According to GGA-PBE, rock-salt MgS (Fm-3m) (-1.5% biaxial strain in the (001) plane) (remark: without LO-TO splitting) has a highest-frequency Γ mode without LO–TO splitting of 261 cm^-1. Experiment gives unstrained MgS (Fm-3m) a highest zone-centre phonon of 240 cm⁻¹ (infrared spectroscopy).

At the rev-vdW-DF2 level, AsTe (No. 225) (+0.5% (001) biaxial strain) shows a V/N of 27.0 Å3/atom.

According to GGA-PBE, WHfO4 (No. 65) has a V/N of 12.2 Å3/atom.

According to GGA-PBEsol, Lu3InN4 (No. 139) has an elastic constant C33 of 336.2 GPa, an elastic constant C44 of 131.4 GPa, a Poisson's ratio (Voigt–Reuss–Hill average) of 0.212, a polycrystalline longitudinal sound velocity of 5.640 km/s, a transverse wave speed cT in a polycrystalline solid of 3.408 km/s and an elastic Debye temperature θD of 477.1 K.

At the GGA-PBE level, Mg2PtPd (No. 225) (-1% uniaxial strain parallel to [111]) shows a V/N of 15.9 Å3/atom.

According to GGA-PBEsol, AlTaO4 (C2/m) has a shortest O–neighbor distance in the first coordination shell of 1.814 Å and a longest O bond length in the first coordination shell of 2.151 Å.

At the GGA-PBE level, GaN (No. 194) shows a static dielectric constant κ of 67.9. In the lab, GaN (hexagonal, P63mc) shows a static permittivity of 9 (298 K).

According to MACE-MPA-0 (machine-learned potential), InGaPAs (No. 25) has a V/N of 25.1 Å3/atom.

According to rev-vdW-DF2, SnRuN2 (R3m) has a density of states N(E) averaged over approximately EF ± 0.2 eV of 0.416 states/eV per atom and a mean carrier speed at the Fermi energy of 2.623 10⁵ m/s.

According to SCAN, simple cubic As has a density of states N(E) averaged over approximately EF ± 0.2 eV of 0.408 states/eV per atom and a mean carrier speed at the Fermi energy of 16.49 10⁵ m/s.

According to GGA-PBE, In2GaAlO6 (No. 146) has a formation energy per atom of -1.95 eV atom⁻¹.

At the MACE-MPA-0 (machine-learned potential) level, ScInTiSiO7 (No. 1) shows a lowest zone-center optical phonon frequency (negative if imaginary) of 105.8 cm^-1.

According to GGA-PBEsol, FePt3B4 (No. 6) has a volumetric mass density of 14.35 g/cc, a nearest-neighbor distance averaged over all atoms of 1.997 Å, a length of lattice vector a of 4.124 Å, a unit-cell edge length b of 3.189 Å, a c-axis lattice parameter of 6.182 Å and a conventional-cell β of 103.1 deg.

According to PBE0@PBE, ordered In0.5Ga0.5N (No. 8) (+1.6% uniaxial strain parallel to [100]) has a computed energy gap of 1.85 eV. In the lab, In0.5Ga0.5N (alloy, wurtzite, P63mc) shows a band gap of 1.75 eV (film, 295 K, optical absorption).

At the GGA-PBEsol level, HfZrO4 (P-4m2) (+1.5% biaxial strain in the (001) plane, other dimensions held) shows an energy difference ΔE with respect to the unstrained lattice of 8.721 meV atom⁻¹ and an average in-plane stress (σxx + σyy)/2 (tensile > 0) of 8.737 GPa.

According to PET-MAD-S 1.6 (machine-learned potential), ordered Cd0.25Hg0.75Te (No. 215) has a polycrystalline longitudinal sound velocity of 2.613 km/s, a transverse wave speed cT in a polycrystalline solid of 1.070 km/s and an elastic Debye temperature θD of 109.8 K.

At the PBE+U level, La3GdO4Cl4 (No. 25) shows a largest local spin magnetic moment μ_spin of 6.840 Bohr magnetons.

At the PBE+SOC level, an isolated sheet of ordered SnS1.5Se0.5 shows a computed energy gap of 1.10 eV.

According to HSE, AlB2N2As (No. 8) has a computed min. direct gap of 2.212 eV.

According to HSE, TlAlH4 (No. 140) (+3% (001) biaxial strain) has a computed min. direct gap of 0.860 eV.

According to GGA-PBE, Hf2Ag (I4/mmm) (on the lattice of Hf2Cu) has a density of states N(E) averaged over approximately EF ± 0.2 eV of 0.392 states/eV per atom and a mean carrier speed at the Fermi energy of 4.606 10⁵ m/s.

At the r²SCAN level, LaBi3O8 (Cm) (+3% biaxial strain in the (100) plane) shows an average in-plane stress (σxx + σyy)/2 (tensile > 0) of 5.292 GPa.

According to GGA-PBEsol, a sheet of W2Te3S (remark: doubtful) has an E_vac − E_CBM of 3.89 eV.

According to GGA-PBEsol, MoPb2 (No. 181) has a length of lattice vector a of 5.434 Å, a c-axis lattice parameter of 7.548 Å, a volumetric mass density of 13.17 g/cc, a nearest-neighbor distance averaged over all atoms of 2.952 Å, a shortest Pb–neighbor distance in the first coordination shell of 2.952 Å and a longest Pb bond length in the first coordination shell of 3.765 Å.